Calculated properties

ScBi₂AlO₆ (R3, No. 146) by DFT (PBE) -> ΔHf -2.19 eV atom⁻¹
Li₂Fe₃TeO₈ (P6₃mc, No. 186), (0001) biaxial strain, ε = +0.75% by DFT (PBE) -> (0001) out-of-plane strain -0.481 %
AgNiFeF₆ (P4₂nm, No. 102) by PBE+U -> largest on-site spin moment 4.400 μB
Sn₃GeSi₂N₈ (Pm, No. 6), (100) biaxial strain, ε = -0.75% by r2SCAN meta-GGA (remark: doubtful) -> hole conductivity effective mass (directional harmonic mean) 1.577 m_e
InGaNAs (R3m) by SevenNet-l3i5 (machine-learned potential) (remark: without LO-TO splitting) -> top zone-centre optical mode 417 cm⁻¹
Bi₂TeSe (P3m1, No. 156), (0001) biaxial strain, ε = -1% by GFN1-xTB (tight binding) -> energy difference ΔE with respect to the unstrained lattice 1.094 meV atom⁻¹, average in-plane normal stress (+ tensile, − compressive) -0.599 GPa
Ag₂InSn (P4/mmm, No. 123) by PET-MAD-S 1.6 (machine-learned potential) -> volume 20.9 Å3/atom
Ag by r2SCAN meta-GGA -> DOS(EF) 0.261 states/eV per atom, mean carrier speed at the Fermi energy 14.73 10⁵ m/s
Ru₂FeBi (Fm3̄m, No. 225) by DFT (PBE) (remark: without LO-TO splitting) -> top zone-centre optical mode 170 cm⁻¹
MgZnSe₂ (R3m, No. 160) by PBE+D4 -> bulk modulus 53 GPa
NaAuF4 (I4/mcm), +1% biaxial strain in the (110) plane by DFT (PBE) -> calculated band gap 2.06 eV
CuInS₂ (R3̄m, No. 166) by r2SCAN meta-GGA (remark: doubtful) -> electronic density of states near the Fermi level (within about 0.2 eV) 0.253 states/eV per atom
Li₂CuIn (Fm3̄m, No. 225) by DFT (PBEsol) -> calculated band gap 0.00 eV
NdFeAuSi₃ (P6̄m2, No. 187) by r2SCAN meta-GGA -> net magnetic moment μ 0.83 μB per atom
Ba2LaAg3O7 (Pmmm), on the lattice of Ba2LaCu3O7 by DFT (PBE) -> avg. NN distance rNN 2.143 Å, average first-shell bond length around the Ag site 2.024 Å
InSbNi₂O₆ (R3, No. 146) by HSEsol -> calculated band gap 2.49 eV
W₂ReS₆O₃ (Cmmm, No. 65) by DFT (PBE) -> calculated band gap 0.00 eV
TaWCrC (P-6m2) by MACE-MPA-0 (machine-learned potential) -> volume 13.4 Å3/atom
Sc₂GeSi (Amm2, No. 38), (001) biaxial strain, ε = +0.5% by r2SCAN meta-GGA -> electronic density of states near the Fermi level (within about 0.2 eV) 0.460 states/eV per atom, mean carrier speed at the Fermi energy 4.808 10⁵ m/s
In2GaS4 (P3m1) by r2SCAN+D3(BJ) -> electronic density of states near the Fermi level (within about 0.2 eV) 0.413 states/eV per atom
Li₂NbOsO₆ (R3̄, No. 148) by DFT (PBEsol) -> volume 10.4 Å3/atom
CrSBr (Pmmn, No. 59), [001] axis strained uniaxially by +0.8% by rev-vdW-DF2 -> largest on-site spin moment 2.885 μB, energy difference ΔE with respect to the unstrained lattice 0.025 meV atom⁻¹, uniaxial stress (+ tensile, − compressive) 0.167 GPa; vs observed: unstrained CrSBr (orthorhombic FeOCl-type, Pmmn): ordered moment 3.09 μB (for Cr, 1.8 K, neutron powder diffraction)
Al₂SbBi (Pm, No. 6), Pm ordering, 44% unlike pairs by DFT (PBEsol) -> hole conductivity effective mass (directional harmonic mean) 0.072 m_e
TiWNi₂Si₄ (P2/m, No. 10), at p = 4 GPa by DFT (PBE) -> electronic density of states near the Fermi level (within about 0.2 eV) 0.462 states/eV per atom
MgS (P3m1, No. 156), (0001) biaxial strain, ε = +2% by DFT-LDA -> calculated smallest valence-to-conduction band gap at the same k-point 2.830 eV
Mn2FePtNi12 (Pmmm), -1% biaxial strain in the (010) plane by DFT (PBEsol) -> net magnetic moment μ 1.02 μB per atom
GeSi5N8 (Pm), +2% biaxial strain in the (001) plane by HSE06@PBE -> calculated band gap 5.22 eV
YSc4N5 (Immm), -1% biaxial strain in the (100) plane by PET-MAD-S 1.6 (machine-learned potential) -> volume 11.8 Å3/atom
CdHgSe₂ (P4̄m2, No. 115), at the lattice parameters of ZnHgSe₂ by DFT-LDA -> avg. NN distance rNN 2.517 Å, average distance from the Cd site to its 4 nearest neighbors 2.511 Å
SnSiC₂ (P3m1, No. 156), P3m1 ordering, 12% unlike pairs by DFT (PBE) -> relative energy E_rel (reference: P63mc ordering) 22.96 meV atom⁻¹
Hf₃SnO₈ (Pmm2, No. 25) by HSE06@PBE -> calculated smallest valence-to-conduction band gap at the same k-point 4.274 eV
vacancy-ordered double perovskite Rb₂ZrCl₆ by SevenNet-0 (machine-learned potential) -> shear modulus (VRH average) 3.18 GPa, Young's modulus (Voigt–Reuss–Hill average) 8.48 GPa, elastic stiffness constant C11 11.49 GPa, elastic stiffness constant C12 6.90 GPa, elastic stiffness constant C44 3.96 GPa, Hill-averaged Poisson ratio 0.332